DFT (r2SCAN) predicts that Y6Rh5Cu (Cmmm) has a magnetic moment of 0.00 Bohr magnetons per atom.
DFT (r2SCAN) predicts that LaCmAu$_{2}$ (P2$_{1}$/m) (transition: Néel) has a magnetic disordering energy of 19 meV per spin, a fraction of the local moment magnitude retained in the spin-disordered state of 100 % and a P(spin-disordered) − P(spin-ordered) of 0.0 GPa.
DFT (r2SCAN) predicts that Sr$_{2}$Th$_{4}$H$_{13}$ (P4mm) has a magnetic moment of 0.00 Bohr magnetons per atom.
DFT (r2SCAN) gives CoAgSnGe2 (P21) a volume per atom of 20.1 Å³/atom.
DFT (r2SCAN) gives HgMnS$_{2}$ (I$\bar{4}$2d) a largest atomic magnetic moment of 4.13 μ_B, a μ$_{0M}$ of 0.00 T and an energetic preference for ferromagnetism over the lowest-lying alternative ordering of -99 meV per magnetic atom.
DFT (r2SCAN) gives the (111) facet of Hf$_{3}$VPd$_{4}$Sn$_{4}$ (P$\bar{4}$3m) a surface formation energy of 1.63 J m-2.
r2SCAN+rVV10 gives chalcopyrite ZnSiAs$_{2}$ a magnetic moment of 0.00 Bohr magnetons per atom.
HSE06+D3 predicts that WOI$_{2}$ (Pmmn) has an E$_{form}$ of -0.70 eV/atom.
hybrid DFT (HSE06) predicts that NaBaTaTcO$_{6}$ (F$\bar{4}$3m) has a magnetic moment of 0.00 Bohr magnetons per atom.
r2SCAN+U predicts that Li$_{9}$Al$_{13}$Cr$_{6}$O$_{30}$ (P2/m) has a largest atomic magnetic moment of 2.82 μ_B and an energetic preference for ferromagnetism over the lowest-lying alternative ordering of -381 meV per magnetic atom.
r2SCAN, by a search for non-collinear orders predicts that TiV$_{2}$O$_{4}$ (P$\bar{3}$m1) has a net magnetic moment (non-collinear calculation) of 0.00 μB per formula unit.
DFT (r2SCAN) predicts that the (011) facet of cotunnite SrF$_{2}$ has a VBM depth below vacuum of 7.98 eV. Measurements on SrF2 (Fm-3m) find an ionisation energy of 10.96 eV (printed as work function, counted from valence band top).
r2SCAN+rVV10 predicts that LaMn$_{2}$SnBi$_{5}$ (P4/mmm) has an E$_{form}$ of -0.03 eV/atom.
DFT (r2SCAN) predicts that the (10-10) surface of Li3Be2(PO4)F4 (R3) (remark: may be polar) has a surface formation energy of 0.87 J m-2.
hybrid DFT (HSE06) gives CuCrS2 (P63mc) a computed minimum direct band gap of 2.22 eV and a mass per unit volume of 4.51 g/cm³. When CuCrS2 (R3m) is measured, the smallest direct gap is 1.21 eV (nanostructure, UV-vis-NIR absorption).
r2SCAN+U gives TaWO$_{4}$ (Pmn2$_{1}$) a volume per atom of 12.0 Å³/atom.